Calculated properties

| compound | symmetry | system | functional | remark | result | experiment |
|---|---|---|---|---|---|---|
| Ta$_2$Co | I4/mcm | - | DFT (r2SCAN) | - | ρ$_a$(300 K) 47 μΩ cm; ρ (I ∥ c) at 300 K 50 μΩ cm | - |
| CdZn$_4$Se$_5$ | I$\bar{4}$m2 | - | DFT (r2SCAN) | without LO-TO splitting | highest phonon wavenumber at q = 0 (without LO–TO splitting) 236 cm^-1 | - |
| CaGe$_2$O$_5$ | Pbam | - | DFT (r2SCAN) | - | percent change in lattice parameter a per 1% change in volume 0.53; percentage b-axis strain at 1% volumetric strain 0.21; percent expansion of the c axis for 1% volume expansion 0.26 | - |
| bismuth chromite (BiCrO$_3$) | C2/c | temp. 600 K | r2SCAN+U | - | intragrain lattice thermal conductivity along a for a grain size of 100 nm 1.7 W m⁻¹ K⁻¹; lattice thermal conductivity along the b axis within a single 100 nm grain 1.8 W m⁻¹ K⁻¹; lattice contribution to the thermal conductivity along c within one grain of size 100 nm 1.6 W m⁻¹ K⁻¹ | - |
| Cs2Al2Sb2O7 | P-3m1 | at 600 K | DFT (r2SCAN) | - | upper cut-off frequency enclosing 50% of the integrated spectral thermal conductivity κ(ω) for 100 nm grains 55 cm^-1; upper cut-off frequency enclosing 90% of the integrated spectral thermal conductivity κ(ω) for 100 nm grains 324 cm^-1 | - |
| C7H7MgNO6 | C2/c | - | r2SCAN and r2SCAN+rVV10 | - | static relative permittivity 5 | - |
| Ga2Se5 | C2/m | - | r2SCAN+rVV10 | has imaginary modes; without LO-TO splitting | highest phonon wavenumber at q = 0 (without LO–TO splitting) 310 cm^-1 | - |
| FePt$_2$ | I4/mmm | - | DFT (r2SCAN) | - | percent change in lattice parameter a per 1% change in volume 0.32; percent expansion of the c axis for 1% volume expansion 0.35 | - |
| Cd$_5$OS$_4$ | I$\bar{4}$m2 | - | DFT (r2SCAN) | signs depend on the cell's orientation | piezoelectric matrix element d$_{15}$ (strain-charge form) -19.0 pC/N; piezoelectric matrix element d$_{31}$ (strain-charge form) -8.1 pC/N | - |
| BaSrMgP$_2$ | Cmc2$_1$ | temp. 600 K | r2SCAN+rVV10 | - | upper cut-off frequency enclosing 50% of the integrated spectral thermal conductivity κ(ω) for 100 nm grains 51 cm^-1; upper cut-off frequency enclosing 90% of the integrated spectral thermal conductivity κ(ω) for 100 nm grains 192 cm^-1 | - |
| wurtzite-derived Zn$_3$MoN$_4$ | - | - | DFT (r2SCAN) | - | mean atomic volume 12 Å3/atom | volume = 12.33 Å³/atom (295 K, diffraction) |
| Ag$_2$S$_3$ | Fdd2 | - | r2SCAN+rVV10 and r2SCAN | - | frequency of the most intense Raman mode 244 cm^-1; percent of the area under the Raman spectrum due to the strongest band 21; absolute Raman efficiency of the dominant peak 2100 ×10⁻⁹ per cm per sr; sum of the scattering efficiencies of all Raman lines 9800 ×10⁻⁹ per cm per sr; ⟨ε$_∞$⟩ 7.10 | - |
| CaPd3Ti4O12 | Im-3 | - | DFT (r2SCAN) | has imaginary modes; without LO-TO splitting | highest phonon wavenumber at q = 0 (without LO–TO splitting) 686 cm^-1 | - |
| BaMgTe$_2$O$_7$ | Ama2 | temp. 300 K | DFT (r2SCAN) | - | phonon frequency at which cumulative κ$_{lat}$ reaches 50% of the total 58 cm^-1; phonon frequency at which cumulative κ$_{lat}$ reaches 90% of the total 240 cm^-1 | - |
| Au$_4$SnP$_{10}$ | R3m | - | DFT (r2SCAN) | - | phonon cutoff frequency 495 cm^-1; ⟨ω$_{ph}$⟩ 241 cm^-1; T$_D$ derived from the average phonon frequency 463 K; largest phonon DOS gap 44 cm^-1; phonon zero-point energy E$_{ZP}$ 44.9 meV atom⁻¹; specific heat at constant volume at 298 K 0.266 J/g·K | - |
| Zr10Ge7 | P-31m | - | DFT (r2SCAN) | - | phonon cutoff energy 35 meV | - |